| Formula | Symmetry | Case | Functional | Remark | Result | lab value |
|---|---|---|---|---|---|---|
| Ta2VCrCo2 | C2/m | - | r²SCAN+rVV10 | - | heat of formation -0.1 eV per atom | - |
| Cu5SnSi | P4/mmm | - | HISS | - | calculated bandgap 0.0 eV | - |
| Zn2SnS4 | I-4 | - | DFT (LDA) | - | min. optical phonon freq. at Γ (imag. as negative) 93.93 1/cm | - |
| SiSeO | I212121 | - | DFT-r2SCAN | - | V/N 21 Å^3/atom | - |
| CdInGaSe2Te2 | C2 | at 2 GPa | DFT-r2SCAN | - | cell length a 8.419 Å; b-axis lattice constant 11.27 Å; lattice parameter c 6.041 Å; crystal density 5.665 g/cm³; mean nearest-neighbor separation 2.530 Å; min. Ga–1NN distance 2.421 Å | - |
| Mg5S3SeTe | Imm2 | at 0.5 GPa | r²SCAN0 | - | calculated bandgap 3.5 eV | - |
| α-N | Pa-3 | at 1 GPa | HSE06+D3 | - | calculated bandgap 9.3 eV | N2 (Pa-3): optical gap = 8.5 eV (film, 6 K, VUV absorption) |
| AgCuSn | P-6m2 | - | DFT-HSE06 | - | calculated bandgap 0.0 eV | - |
| KSeO2Cl | P21/m | - | DFT-PBEsol | - | Debye temperature derived from elastic moduli 142.0 K | - |
| MgHg5SSe5 | Cm | - | DFT-HSE06 | - | calculated minimum direct band gap 0.712 eV | - |
| Al3InSe4 | Pm-3m | +0.8% uniaxial strain along [110] | DFT-HSE06 | - | calculated bandgap 0.0 eV | - |
| Li2AgPSe2S2 | Fmm2 | - | EV93 | - | harmonic mean of the directional hole effective masses 1.104 mₑ | - |
| Pt4AgTi3Cu2 | Pmmm | - | BLYP | doubtful: it includes the strain energy of another functional's geometry | E_mix (ref. Pt4AgCu5 and Pt4AgTi5, both Pmmm) -101.7 meV/atom | - |
| CdSe | Fm-3m | -1% biaxial strain in the (001) plane | PET-OMat-S (machine-learned potential) | - | V/N 23 Å^3/atom | unstrained CdSe (P63mc): volume = 28.05 Å³/atom (diffraction) |
| PtMn | P4/mmm | - | DFT-r2SCAN | - | electronic DOS in a window of about ±0.4 eV centered on the Fermi energy 0.338 states/eV per atom; largest local spin magnetic moment μ_spin 4.109 Bohr magnetons | ordered moment = 4.3 μB (for Mn, at room temperature) |
| BaMgCu2 | R-3m | - | HSE12s | - | electronic DOS in a window of about ±0.2 eV centered on the Fermi energy 0.532 states/eV per atom; average electron speed at the Fermi level 6.070 10⁵ m/s | - |
| LiAuH2 | R-3m | -1% uniaxial strain along [11-20] | DFT-PBEsol | without LO-TO splitting | top zone-centre optical mode 2003 1/cm | - |
| BeCd4Se5 | I-4 | - | optB88-vdW | - | calculated bandgap 0.9 eV | - |
| In3Ga3AlP7 | R3m | - | DFT-r2SCAN | - | harmonic mean of the directional hole effective masses 0.238 mₑ | - |
| V | Pm-3n | - | DFT-PBEsol | - | electronic DOS in a window of about ±0.4 eV centered on the Fermi energy 1.397 states/eV per atom; frequency of the highest optical mode at Γ in the computed cell 321.1 1/cm | - |
| NaMoTl2F6 | Fm-3m | - | DFT-r2SCAN | - | magnetization M 0.3 μB per atom | - |
| LaYCu4 | F-43m | - | DFT-PBEsol | - | heat of formation -0.1 eV per atom | - |
| CaMgRh2N2 | P4/mmm | - | DFT-r2SCAN | - | V/N 14 Å^3/atom | - |
| RbCdSbCl6 | P312 | - | DFT-r2SCAN | - | V/N 33 Å^3/atom | - |